DFT results

Q: What does DFT (PBEsol) give for Ag₂PbSnTe₄ [I-4] ((001) biaxial strain, ε = +0.8%)?
A: The lattice constant a is 6.565 Å, the lattice constant c is 13.27 Å, the density is 6.111 g/cm³, the mean distance to the nearest neighbour is 2.804 Å, the shortest distance from Te to its first shell of neighbours is 2.748 Å and the longest distance from Te to its first shell of neighbours is 3.108 Å.

Task: estimate the DFT (LDA) result for Ga2NCl [P-6m2] (remark: doubtful: it includes the strain energy of another functional's geometry).
Answer: formation energy -0.56 eV per atom

Task: estimate the DFT (PBEsol) result for Ga₃AlN₂Sb₂ [Pmm2] (remark: doubtful: the k-mesh, or the interpolation on it, may be too coarse).
Answer: density of states within about 0.2 eV of the Fermi level 0.297 states/eV per atom

Task: estimate the DFT (PBE) result for zinc-blende GaN [F-43m] (+2.25% uniaxial strain along [001], other dimensions held).
Answer: static dielectric constant 11.5
Measurements on unstrained GaN (zincblende, F-43m) find a static permittivity of 9.4 (300 K).

Q: What does MACE-MPA-0 (machine-learned potential) give for Sr₂HfNbO₆ [P4/m]?
A: The shear modulus (Hill average) is 80.47 GPa, the Young's modulus (Hill average) is 204.9 GPa, the elastic constant C11 is 226.9 GPa, the elastic constant C12 is 99.49 GPa, the elastic constant C13 is 96.23 GPa and the elastic constant C33 is 337.5 GPa.

Q: What does DFT (r2SCAN) give for Fe₄Co₅Ni [P4/mmm] (uniaxial strain ∥ [100]: +3%, transverse dimensions constant)?
A: The density of states within about 0.2 eV of the Fermi level is 0.520 states/eV per atom, the spin polarisation near the Fermi level is -46.09 %, the largest spin moment on one atom is 3.028 μB, the energy relative to the unstrained cell is 8.435 meV/atom and the uniaxial stress, positive in tension is 7.753 GPa.

Task: estimate the DFT (r2SCAN) result for RbK₂Ni₂F₇ [I4/mmm].
Answer: net magnetic moment 0.00 μB per atom

Task: estimate the rev-vdW-DF2 result for Hf₂TaTiSi₄ [Pm] (remark: doubtful: it includes the strain energy of another functional's geometry).
Answer: formation energy -0.68 eV per atom

Task: estimate the DFT (PBE) result for zinc-blende ZnSe.
Answer: volume 23.6 Å³ per atom
In the lab, it shows a volume of 22.55 Å³/atom (diffraction).

Task: estimate the DFT (r2SCAN) result for InGa3N4 [P63mc] (+2.25% shear strain between [1-100] and [0001]).
Answer: computed band gap 1.50 eV
Experiment gives In0.25Ga0.75N (alloy, wurtzite, P63mc) a band gap of 2.71 eV (film, spectroscopic ellipsometry).

Task: estimate the DFT (PBEsol) result for MgCdZn2O4 [Pm].
Answer: lattice constant a 5.332 Å, lattice constant b 3.315 Å, lattice constant c 5.820 Å, density 5.351 g/cm³, mean distance to the nearest neighbour 1.988 Å and β of the conventional cell 90.44 °

Q: What does PET-OMat-S (machine-learned potential) give for ordered TiGe₀.₂₅Si₁.₇₅ [C2] (under uniaxial strain of +3% in the [001] direction)?
A: The volume is 14.7 Å³ per atom.

Q: What does r2SCAN+rVV10 give for PdAu2In2Sb [P-4m2] (remark: doubtful: it includes the strain energy of another functional's geometry)?
A: The formation energy is -0.11 eV per atom.

Task: estimate the DFT (PBEsol) result for Co₃Ge₂S₂ [R-3m] (under uniaxial strain of -2.4% in the [0001] direction).
Answer: volume 13.1 Å³ per atom

Q: What does DFT (PBEsol) give for edgarbaileyite (Hg₆Si₂O₇) ((010) biaxial strain, ε = +1%)?
A: The computed band gap is 1.19 eV.

Task: estimate the DFT (r2SCAN) result for ScTaO₄ [Pc] ((010) biaxial strain, ε = +1%).
Answer: energy relative to the unstrained cell 1.011 meV/atom and mean in-plane stress, positive in tension 1.956 GPa

Q: What does hybrid DFT (HSE06) give for a freestanding sheet of ordered Ge₀.₅Sn₀.₅Se₂ (using the ZrSnSe₄ cell parameters)?
A: The computed band gap is 0.84 eV.

Task: estimate the DFT (PBE) result for CsRbHfF6 [P3m1] (+2% uniaxial strain along [11-20]).
Answer: energy relative to the unstrained cell 0.594 meV/atom and uniaxial stress, positive in tension 0.477 GPa

Q: What does DFT (PBE) give for CrMn₃O₈ [C2/m] (under uniaxial strain of +1.6% in the [001] direction)?
A: The density of states within about 0.4 eV of the Fermi level is 0.293 states/eV per atom, the spin polarisation near the Fermi level is -45.29 %, the largest spin moment on one atom is 2.532 μB, the energy relative to the unstrained cell is 0.712 meV/atom and the uniaxial stress, positive in tension is 1.741 GPa.

Task: estimate the MACE-MPA-0 (machine-learned potential) result for NbGe₂ [Pnma].
Answer: bulk modulus 163 GPa

Task: estimate the GFN1-xTB (tight binding) result for ordered Ge₀.₈₇₅Sn₀.₁₂₅ [Cm].
Answer: elastic Debye temperature 269.8 K

Task: estimate the DFT (PBEsol) result for MoIrCoNi [Pmmm] (remark: without LO-TO splitting).
Answer: highest zone-center phonon frequency 241 cm⁻¹

Q: What does DFT (PBE) give for Sr₂PbSnO₆ [P4/mmm] (remark: doubtful: it includes the strain energy of another functional's geometry)?
A: The formation energy is -1.86 eV per atom.

Q: What does DFT (PBEsol) give for Ba₂TiSnO₆ [Amm2] (under uniaxial strain of +0.8% in the [100] direction) (remark: without LO-TO splitting)?
A: The highest zone-center phonon frequency is 669 cm⁻¹.